Simulation summary

With DFT (PBEsol), we obtain for Zr6C2N [P42/mnm] a bulk modulus of 172 GPa. Calculations on NiSnY [P-62m] with DFT (PBEsol) yield a bulk modulus of 105 GPa. With DFT (r2SCAN), we obtain for Ba₃RaTe₄ [Pm-3m] a bulk modulus of 30 GPa. With PET-OMat-S (machine-learned potential), we obtain for AuV₂ [Fmmm] a bulk modulus of 168 GPa. Calculations on Ga₅InPt₂Zr₈ [I4/mmm] with DFT (PBEsol) yield a bulk modulus of 123 GPa. Calculations on LiS₂Y [R-3m] with hybrid DFT (HSE06) yield a bulk modulus of 51 GPa. Calculations on FeTaV [Imma] with DFT (PBEsol) yield a bulk modulus of 248 GPa. Calculations on AlMgPt₂ [P4/mmm] with PET-OMat-S (machine-learned potential) yield a bulk modulus of 143 GPa. Calculations on AsNaPb₂RbSb [Cm] with DFT (r2SCAN) yield a bulk modulus of 22 GPa. Calculations on WTaAs3 [C2/m] with PET-OMat-S (machine-learned potential) yield a bulk modulus of 122 GPa. With DFT (r2SCAN), we obtain for AlBaGa₃O₇ [P6₃] a bulk modulus of 153 GPa. Calculations on B₂Ru [Pmmn] with hybrid DFT (HSE06) yield a bulk modulus of 313 GPa. Experiment gives it a bulk modulus of 281 GPa (X-ray diffraction under pressure). Calculations on O₂RbSc [I-42d] with SevenNet-0 (machine-learned potential) yield a bulk modulus of 45 GPa. Calculations on In₂PSb [P-3m1] with DFT (PBEsol) yield a bulk modulus of 66 GPa. Calculations on Y3PdAg2 [P-3m1] with MACE-MPA-0 (machine-learned potential) yield a bulk modulus of 69 GPa. With DFT (PBEsol), we obtain for HgMg₂Se₂Te [Cmc2₁] a bulk modulus of 44 GPa. Calculations on AuNiPdZn [Pmmm] with DFT (r2SCAN) yield a bulk modulus of 168 GPa. Calculations on Ba2SrAlO [P4/mmm] with DFT (r2SCAN) yield a bulk modulus of 37 GPa. Calculations on PdNi2 [Immm] with MACE-MPA-0 (machine-learned potential) yield a bulk modulus of 182 GPa. With MACE-MPA-0 (machine-learned potential), we obtain for NbPt₅V₄ [P4/mmm] a bulk modulus of 245 GPa. With SevenNet-l3i5 (machine-learned potential), we obtain for AlBiCdTe [Cm] a bulk modulus of 36 GPa. With EAM (force field), we obtain for Ag₂CoCu [R3m] a bulk modulus of 126 GPa. Calculations on BNi₂ [Fm-3m] with DFT (PBEsol) yield a bulk modulus of 252 GPa. In experiments on BNi2 (I4/mcm), the bulk modulus is 236.8 GPa (powder, high-pressure X-ray diffraction). With r²SCAN+D3(BJ), we obtain for Al₂S₂Se [C2/m] a bulk modulus of 36 GPa.